DFT results

Formula & Space group & System & measured & Theory & Remark & Result \\
\hline
Co4GaSe8 & I-4m2, #119 & sulfur substitutional on selenium (S_Se) (4-fold site), 1 in 16 & - & optPBE-vdW & - & density of states N(E) averaged over approximately E_F ± 0.4 eV 0.598 states/eV per atom \\
TlInF3 & C2/m, #12 & (010) face, 4.4 Å film & - & DFT-r2SCAN & - & γ_surf 0.29 J/m^2 \\
Ga8P2As3Sb3 & P3m1 & - & - & r²SCAN0 & - & theoretical largest E_g near the Fermi energy 0.804 eV; theoretical electronic gap between occupied and empty levels 0.804 eV \\
Ca2IrPdZn & Imm2 & - & - & optB88-vdW & - & density of states N(E) averaged over approximately E_F ± 0.2 eV 0.365 states/eV per atom \\
Sn3Te2S2 & P-1, #2 & bismuth substitutional on tellurium (Bi_Te), 1 in 10 & - & r²SCAN+D3(BJ) & doubtful: it includes the strain energy of another functional's geometry & substitution energy 0.71 eV \\
Mg3S2Se & Cm, #8 & - & - & DFT (LDA) & doubtful: it includes the strain energy of another functional's geometry & ΔH_f -1.44 eV per atom \\
CuFeSb & P4/nmm, #129 & (100) face, 9.6 Å film & - & DFT-r2SCAN & - & mean nearest-neighbor separation 2.588 Å; distance between the top and bottom atomic planes of the slab 8.060 Å; minimum interatomic distance 2.495 Å \\
TaV4Mo5 & P4/mmm, #123 & - & - & r²SCAN+SOC & - & density of states N(E) averaged over approximately E_F ± 0.2 eV 0.753 states/eV per atom \\
bismuth trifluoride (BiF3) & Pnma, #62 & (100) face, 6.5 Å film & - & DFT-HSE06 & - & γ_surf 0.38 J/m^2 \\
Ca2B2SiO7 & P-421m, #113 & bismuth substitutional on calcium (Bi_Ca), 1 in 8 & - & HLE17 & - & cell spin magnetic moment 1.006 Bohr magnetons; highest spin magnetic moment among all atomic sites 0.469 Bohr magnetons \\
Cu2Al3 & P-3m1 & Rh substituting for Al (6-fold site), 1 in 18 & - & DFT-PBEsol & - & density of states N(E) averaged over approximately E_F ± 0.4 eV 0.258 states/eV per atom \\
BaSI & C2/m, #12 & - & - & DFT-HSE06 & - & minimum interatomic distance 2.097 Å \\
Sc6AlN7 & R-3m & Ge substituting for N (site 1 of 4), 4.76% Ge & - & PBE0 & doubtful: the moment doesn't fit the electron count, so bands are partly filled on this k-mesh & theoretical electronic gap between occupied and empty levels 0.000 eV; cell spin magnetic moment 0.555 Bohr magnetons; highest spin magnetic moment among all atomic sites 0.181 Bohr magnetons \\
Ir5Pd & P-3m1, #164 & - & - & DFT-PBEsol & - & density of states N(E) averaged over approximately E_F ± 0.4 eV 1.038 states/eV per atom \\
TiNb2Ni3Cu3Al3 & Imm2 & - & - & MACE-MPA-0 (machine-learned potential) & - & polycrystalline shear modulus in the Voigt-Reuss-Hill approximation 55.65 GPa; Hill-averaged Young's modulus 150.1 GPa; maximum phonon frequency at Γ (simulation cell) 303.3 cm^-1; energy of mixing ΔE_mix (reference states: TiNiCuAl and NbNiCuAl, both in space group F-43m) -2.227 meV atom⁻¹; ν_VRH 0.349; polycrystalline P-wave velocity 5.878 km s⁻¹ \\
Ga2SeS & R3m, #160 & two-dimensional (2D) nanosheet, 3 layers & - & rev-vdW-DF2 & doubtful & IP 5.35 eV \\
TaCo3 & I4/mmm, #139 & (100) face, 3.6 Å film & - & DFT-r2SCAN & - & net magnetic moment μ 0.98 Bohr magnetons per atom \\
V12MoWMn2 & I4/mmm, #139 & - & - & DFT-HSE06 & - & density of states N(E) averaged over approximately E_F ± 0.4 eV 0.944 states/eV per atom; energy of mixing ΔE_mix (reference states: V6MoMn and V6WMn, both in space group P4/mmm) -0.283 meV atom⁻¹ \\
Sc8CS4 & R-3m, #166 & - & - & MACE-MPA-0 (machine-learned potential) & - & polycrystalline shear modulus in the Voigt-Reuss-Hill approximation 42.72 GPa; Hill-averaged Young's modulus 107.1 GPa; elastic modulus C11 120.6 GPa; elastic modulus C12 43.77 GPa; elastic modulus C13 43.83 GPa; elastic modulus C33 149.9 GPa \\
NaO2Br & P21/c, #14 & - & - & DFT-HSE06 & - & theoretical E_gap 3.76 eV \\
Ta2WMo8 & C2/m, #12 & - & - & MACE-MPA-0 (machine-learned potential) & - & volume 16.2 Å3/atom \\
Ti10ON & P-1 & - & - & DFT-r2SCAN & - & density of states N(E) averaged over approximately E_F ± 0.4 eV 0.768 states/eV per atom; energy of mixing ΔE_mix (reference states: Ti5O and Ti5N, both in space group C2/c) -2.886 meV atom⁻¹ \\
h-lithium manganese borate & - & - & a = 8.172, c = 3.147 Å (diffraction) & DFT-HSE06 & not the ground state & unit-cell parameter a 8.158 Å; c-axis lattice parameter 3.154 Å \\
ZrSnS2Te2 & - & phosphorus substitutional on sulfur (P_S) (next to 2 Sn and 1 Zr) in a sheet, 1 in 12 & - & DFT-r2SCAN & - & unit-cell parameter a 3.795 Å; unit-cell edge length b 6.929 Å; vertical height h between the lowest and highest atoms 3.498 Å; mean dopant–neighbour distance over the 3 closest atoms 2.581 Å; areal strain based on area per atom 0.027 % \\
Ru2Ni2Cu & P-3m1, #164 & - & - & DFT-HSE06 & - & density of states N(E) averaged over approximately E_F ± 0.4 eV 0.589 states/eV per atom \\
BeHgZn2S4 & R3m, #160 & copper substitutional on zinc (Cu_Zn) (site 2 of 2), 1 in 8 & - & DD-RSH-CAM & - & theoretical largest E_g near the Fermi energy 1.805 eV; theoretical electronic gap between occupied and empty levels 0.000 eV \\
Ga2Al10As3P5Sb4 & Cm, #8 & - & - & DFT-PBEsol & - & energy of mixing ΔE_mix (reference states: GaAl5As4Sb2 and GaAl5P4Sb2, both in space group P3m1) 4.557 meV atom⁻¹ \\
Ta5VC3 & P3m1, #156 & - & - & r²SCAN+SOC & - & density of states N(E) averaged over approximately E_F ± 0.4 eV 0.285 states/eV per atom \\
BaSrAl4O8 & P-31m, #162 & neutral barium interstitial (Ba_i), 42-atom cell, from the pure elements & - & DFT-HSE06 & - & ΔE_f 6.13 eV \\
CaPt4Ag & F-43m & In substituting for Ag, 1 in 8 & - & DFT-r2SCAN & doubtful & density of states N(E) averaged over approximately E_F ± 0.4 eV 0.483 states/eV per atom \\
Ga5Al3P8 & Pm, #6 & neutral aluminum vacancy (V_Al) (site 1 of 3), 32-atom cell & - & DFT (LDA) & doubtful: the moment doesn't fit the electron count, so bands are partly filled on this k-mesh & cell spin magnetic moment 0.659 Bohr magnetons; highest spin magnetic moment among all atomic sites 0.402 Bohr magnetons \\
CaMnOS & Cmc21, #36 & (100) face, 9.4 Å film & - & DFT-r2SCAN & not the ground state & electron affinity (EA) 2.41 eV \\